* rhombohedral Al2CS (R3m, No. 160): WC hole effective mass mh* harmonically averaged over directions 0.473 m_e
* tetragonal ScGaN2 (P4/mmm, No. 123): GGA-PBEsol mean atomic volume 10.5 Å^3/atom
* monoclinic Sc2InN3 (C2/c, No. 15): GGA-PBEsol mass density 5.885 g/cm³, mean nearest-neighbour (NN) spacing 2.219 Å, lattice constant a 5.535 Å, unit-cell edge length b 9.602 Å, lattice constant c 5.563 Å, β (conventional cell) 109.6 deg
* cristobalite-type BAsO4 (I-4): MACE-MPA-0 (machine-learned potential) (remark: without LO-TO splitting) highest phonon wavenumber at q = 0 (without LO–TO splitting) 914 cm^-1
* orthorhombic Ti3MoCo2 (Fmm2, No. 42), uniaxial strain ε = +3% along [100]: GGA-PBE average lateral strain -0.807 %
* CuCd2GaS4 (I-42m): r²SCAN hole effective mass mh* harmonically averaged over directions 0.636 m_e, modulus of rigidity (Hill average) 24.27 GPa, polycrystalline Young's modulus (Hill) 65.31 GPa, elastic constant C11 87.20 GPa, elastic constant C12 58.60 GPa
* Sb2SeTe2, isolated sheet, -1% in-plane biaxial strain: GLLB-SC (remark: doubtful) calculated Eg^dir 1.542 eV
* InBiGaAlSb4 (Aem2): GGA-PBEsol DOS within ~0.4 eV of EF 0.265 states/eV per atom, energy relative to the I-4 ordering -0.505 meV atom⁻¹
* MgZnSe2 (P3m1): GGA-PBE hole effective mass mh* harmonically averaged over directions 0.347 m_e, modulus of rigidity (Hill average) 19.51 GPa, polycrystalline Young's modulus (Hill) 51.75 GPa, elastic constant C11 77.21 GPa, elastic constant C12 38.39 GPa
* tetragonal SiIn (I-4m2, No. 119): GGA-PBE E_f 0.43 eV atom⁻¹
* cubic KCaZrBiO6 (F-43m, No. 216): r²SCAN average electron effective mass 0.35 m_e
* KAgBr2 (P-3m1): GGA-PBE (remark: without LO-TO splitting) highest phonon wavenumber at q = 0 (without LO–TO splitting) 138 cm^-1
* tetragonal Ga2AlSb3 (I-4m2, No. 119): GGA-PBE lattice constant a 4.407 Å, lattice constant c 18.51 Å, mass density 4.911 g/cm³, mean nearest-neighbour (NN) spacing 2.689 Å
* tetragonal Hf2Au (I4/mmm, No. 139): GGA-PBEsol mean atomic volume 19.7 Å^3/atom [lab value: volume = 20.19 Å³/atom (diffraction)]
* hexagonal WVSe2Te2 (P-6m2, No. 187): rev-vdW-DF2 E_f -0.39 eV atom⁻¹
* tetragonal NaSr2SiCl (P4mm, No. 99): DFT-LDA (remark: doubtful: it includes the strain energy of another functional's geometry) E_f -0.77 eV atom⁻¹
* tetragonal Ag2PbGeS4 (I-4, No. 82): PET-MAD-S 1.6 (machine-learned potential) mean atomic volume 25.3 Å^3/atom
* hexagonal diamond Si (P63/mmc), -1% biaxial strain in the (10-10) plane: GGA-PBEsol (remark: without LO-TO splitting) highest phonon wavenumber at q = 0 (without LO–TO splitting) 513 cm^-1 [lab value: unstrained Si (4-layer polytype, P63/mmc): highest zone-centre phonon = 516 cm⁻¹ (powder, Raman at room temperature)]
* trigonal Li3Ag3SbAs (P3m1, No. 156): MACE-MPA-0 (machine-learned potential) (remark: without LO-TO splitting) highest phonon wavenumber at q = 0 (without LO–TO splitting) 375 cm^-1
* elemental bismuth-I: PBE+D3(BJ) mean atomic volume 34.5 Å^3/atom [lab value: volume = 35.39 Å³/atom (diffraction)]
* Ru2PtNi (C2/m): GGA-PBE E_f 0.09 eV atom⁻¹
* hcp vanadium metal (P6_3/mmc, No. 194): LDA+SOC DOS within ~0.2 eV of EF 1.805 states/eV per atom
* orthorhombic SrGa2Se4 (strontium selenogallate) (Cccm, No. 66): r²SCAN (remark: doubtful) hole effective mass mh* harmonically averaged over directions 0.699 m_e
* trigonal MgSn3Zn2O6 (P3m1, No. 156): GGA-PBE calculated band-gap energy 0.76 eV